DFT results

1. HfNb2N in #129: WC (remark: doubtful: the average over energy may be far from the value at the Fermi level itself, and can even change the other way) mean density of states in a window of roughly ±0.2 eV centred on EF 0.807 states/eV per atom
2. Sr2GeO4 in #11: SevenNet-l3i5 (machine-learned potential) volume 16.3 Å³/atom
3. BaIn2Ga2 in #139, under 6 GPa: r2SCAN mean density of states in a window of roughly ±0.2 eV centred on EF 0.192 states/eV per atom
4. HfAuZn in #187: MS0 volume 16.9 Å³/atom
5. ordered Ag2ZnIn0.5Ga0.5 in #65, +1.5% axial strain in the [001] direction: r2SCAN longest Zn bond length in the first coordination shell 3.003 Å, mean transverse strain ε_trans -0.566 %
6. LuScCu2O2Te2 in P4mm, on the lattice of LuScCu2O2Se2: r2SCAN (remark: without LO-TO splitting) highest optical phonon frequency at Γ 574 1/cm
7. Ga3AlP3N in #160: HISS+SOC electron effective mass 0.22 m_e
8. Mg2Cu3S4Te in #160, +1.5% axial strain in the [0001] direction: r2SCAN mean transverse strain ε_trans -0.422 %
9. SiSeS in P21: r2SCAN+D4 volume 25.0 Å³/atom
10. Mg4Zn3CdIn4 in P-43m: vdW-DF-cx mean density of states in a window of roughly ±0.4 eV centred on EF 0.349 states/eV per atom
11. NaMgPO4 in #82, under 20 GPa: HSE06+BSE exciton binding energy (lowest direct state) 1.456 eV, BSE refractive index at 589 nm 1.579
12. Mg3Ga2O6 in R3m, -2.4% biaxial strain in the (0001) plane, other dimensions held: GW (G₀W₀@HSE06) calculated band-gap energy 5.62 eV
13. PbZn4Se2Te3 in #160, constrained to the CdZn4Se2Te3 lattice: HSE06 calculated lowest direct bandgap 1.770 eV
14. ordered In0.25Ga0.25Al0.5N in #166, biaxial ε∥ = +2%, (0001) plane: r2SCAN lattice constant a 3.059 Å, c-axis length 29.48 Å, mass per unit volume 6.143 g cm⁻³, average nearest-neighbour interatomic distance 2.120 Å, smallest first-neighbour distance of nitrogen 2.081 Å, longest N bond length in the first coordination shell 2.284 Å
15. InGa3As3N in Pm, +3.6% uniaxial strain along [001], other dimensions held: PET-MAD-S 1.6 (machine-learned potential) (remark: without LO-TO splitting) highest optical phonon frequency at Γ 520 1/cm
16. ordered SrCuGe0.5Si0.5 in #99: r2SCAN mean density of states in a window of roughly ±0.2 eV centred on EF 0.455 states/eV per atom, direction-averaged ωp 4.032 eV, intraband plasma frequency ωp (E ∥ ab) 4.831 eV, ħω_p,c 1.446 eV, mean ρ0 × λ over crystal directions 17.03 10⁻¹⁶ Ω m², basal-plane ρλ 11.93 10⁻¹⁶ Ω m²
17. Cu2MgSiSe2Te2 in #5: HISS+SOC calculated lowest direct bandgap 2.208 eV, direction-averaged hole mass mh (harmonic mean) 0.352 m_e
18. Ta3Mo2WB6 in #5: PBEsol lowest zone-center optical phonon frequency (negative if imaginary) 152.3 1/cm
19. β′-MoO3, (001) biaxial strain, ε∥ = +2%, ε⊥ = 0: PBEsol calculated lowest direct bandgap 1.158 eV; vs measured: MoO3 (orthorhombic alpha-MoO3, Pnma): smallest direct gap = 3.2 eV (nanostructure, diffuse reflectance spectroscopy)
20. HfIr2In in I4/mmm: LDA mean density of states in a window of roughly ±0.2 eV centred on EF 0.228 states/eV per atom, mean Fermi speed 8.809 10⁵ m/s
21. HfPtSn2S8 in #12: PBEsol bulk modulus 41 GPa
22. Ti2SiMoC4 in #156: BLYP (remark: doubtful: it includes the strain energy of another functional's geometry) formation enthalpy -0.16 eV per atom
23. ZnZr6Sn in #187: HSE06 mean density of states in a window of roughly ±0.2 eV centred on EF 0.503 states/eV per atom
24. body-centered cubic Mo, (111) biaxial strain, ε∥ = +1.6%, ε⊥ = 0: revTPSS calculated band-gap energy 0.00 eV; vs measured: unstrained Mo (Im-3m): band gap = 0 eV (a metal, no gap)